First-principles data

CaCu$_{6}$O$_{8}$ in Fm-3m, cubic, v$_{\mathrm{Cu}}^{0}$ center, 30 atoms per supercell / r2SCAN meta-GGA / density of states within about 0.4 eV of the Fermi energy: 0.409 states/eV per atom
RbKAuAs in Ama2, orthorhombic / DFT (PBEsol) / theoretical direct band gap: 0.956 eV
MgIrO4 in P21/c, (001) surface, 10.0 Å film / SG4 / vacuum work function: 5.52 eV
ordered Mg$_{0.5}$Zn$_{0.5}$Sc in P4/mmm, tetragonal / DFT (PBEsol) (remark: doubtful) / average band velocity magnitude at E$_{F}$: 2.126 10⁵ m/s
LaRhPdSbAs in P4/nmm, tetragonal, v$_{\mathrm{Rh}}^{0}$ center, supercell size: 30 atoms, reference: pure elements / rev-vdW-DF2 (remark: doubtful: it includes the strain energy of another functional's geometry) / energy of formation: 1.05 eV
Fe$_{2}$Pd$_{6}$Cu in Fmmm, orthorhombic / DFT (PBEsol) / net magnetization: 0.92 μB per atom
ScNi$_{4}$Cd in F-43m, cubic / DFT (PBEsol) / density of states within about 0.4 eV of the Fermi energy: 0.821 states/eV per atom
Pt$_{2}$AuGa$_{2}$(100) surface in P4/mbm, tetragonal, 7.4 Å thick layer / MS-B86bl / vacuum work function: 4.93 eV
Mg$_{3}$Au$_{2}$In(101) surface in P4/mmm, tetragonal, 12.5 Å thick layer / HSE03+SOC (remark: doubtful: it includes the strain energy of another functional's geometry) / surface energy: 0.91 J m⁻²
MgRuFeP$_{2}$ in I-4m2, tetragonal, v$_{\mathrm{Ru}}^{0}$ center, 25 atoms per supercell / DFT (PBEsol) / density of states within about 0.4 eV of the Fermi energy: 0.575 states/eV per atom
CoPdNi$_{3}$ in R3m, rhombohedral / DFT (PBEsol) / enthalpy of formation: 0.07 eV per atom
La$_{2}$Rh$_{3}$Zn in R-3m, rhombohedral, Al$_{\mathrm{Zn}}$ center, substituted fraction x = 1/4 / r2SCAN+SOC / ΔE$_{sub}$: -0.96 eV
PtSeTe in P2$_{1}$/m, monoclinic / DFT (PBEsol) / cell length a: 5.014 Å / length of lattice vector b: 3.915 Å / unit-cell edge length c: 6.755 Å / mass density: 10.06 g/cc / average distance from each atom to its closest neighbor: 2.578 Å / cell angle beta (conventional cell): 90.69 degrees
LaPtAuSi$_{2}$ in P4/nmm, tetragonal / SCAN+rVV10 (remark: doubtful: it includes the strain energy of another functional's geometry) / enthalpy of formation: -1.15 eV per atom
Y6NiGe2 in P-62m / DFT (PBEsol) / average volume per atom: 24.0 Å³/atom
ZrS2 in Fd-3m, (001) surface, 5.1 Å film / DFT-LDA / ionization potential: 6.21 eV; vs measured: ZrS2 (P-3m1): ionisation energy 6.9 eV (single crystal, (001) face, photoemission threshold)
Sn$_{3}$PtS$_{5}$Te$_{3}$ in Cm, monoclinic, Bi$_{\mathrm{Sn}}$ center (site 1 of 3), substituted fraction x = 1/6 / optB88-vdW (remark: doubtful: it includes the strain energy of another functional's geometry) / ΔE$_{sub}$: 0.60 eV
Ta$_{6}$Cr$_{5}$Mn(001) surface in Immm, orthorhombic, 6.5 Å thick layer / rMS-RPBEl / density of states within about 0.2 eV of the Fermi energy: 1.078 states/eV per atom / max. atomic spin moment m$_{s}$: 2.232 μB
SnGeSb$_{3}$O$_{10}$ in C2, monoclinic / OFR2 (remark: doubtful: it includes the strain energy of another functional's geometry) / enthalpy of formation: -1.37 eV per atom
YRhPO(100) surface in P4/nmm, tetragonal, 7.8 Å thick layer / HSE06 hybrid DFT (remark: doubtful: it includes the strain energy of another functional's geometry) / surface energy: 1.16 J m⁻²
MgS2C2O6F6 in R-3, sheet, 2 layers / rVV10 / average electron effective mass: 0.70 m0
PbMn$_{2}$Br$_{6}$ in C2/m, monoclinic / r2SCAN+rVV10 / max. atomic spin moment m$_{s}$: 4.516 μB
Pt$_{4}$AuSn(001) surface in P2$_{1}$/m, monoclinic, 13.8 Å thick layer / DFT (PBEsol) / density of states within about 0.2 eV of the Fermi energy: 0.749 states/eV per atom
IrRhAl$_{6}$ in C2/m, monoclinic / SOGGA11 / average volume per atom: 15.6 Å³/atom
ordered AlTe$_{0.25}$S$_{0.75}$ in Pm-3m, cubic / MS2 (remark: doubtful: it includes the strain energy of another functional's geometry) / enthalpy of formation: -0.39 eV per atom
Hf$_{4}$CuZn(110) surface in P4/mmm, tetragonal, 4.5 Å thick layer / vdW-DF / vacuum work function: 3.62 eV
Hf$_{3}$ZrSe$_{5}$Te$_{3}$ in P1, triclinic, Nb$_{\mathrm{Hf}}$ center (next to 4 Se and 2 Te), substituted fraction x = 1/6 / PBEsol+DMFT / largest lasting magnetic moment of any d shell in the paramagnetic regime: 0.405 μB / highest instantaneous on-site magnetic moment of the d electrons: 1.748 μB
RhAu2Zn5 in Fmmm / DFT (PBEsol) / density of states within about 0.4 eV of the Fermi energy: 0.285 states/eV per atom
ZrSe$_{2}$Cl$_{2}$ in C2/m, monoclinic / GLLB-SC / theoretical direct band gap: 2.040 eV
Nb$_{2}$CrRuN$_{2}$(110) surface in P4mm, tetragonal, 6.4 Å thick layer / HSE06 hybrid DFT / theoretical E$_{g}$: 0.00 eV
La$_{3}$AuS$_{6}$(110) surface in P-1, triclinic, 14.2 Å thick layer / HSE06 hybrid DFT / theoretical E$_{g}$: 1.57 eV
Pt$_{2}$GeSi$_{2}$(010) surface in P2$_{1}$/m, monoclinic, 7.2 Å thick layer / TM / density of states within about 0.2 eV of the Fermi energy: 0.547 states/eV per atom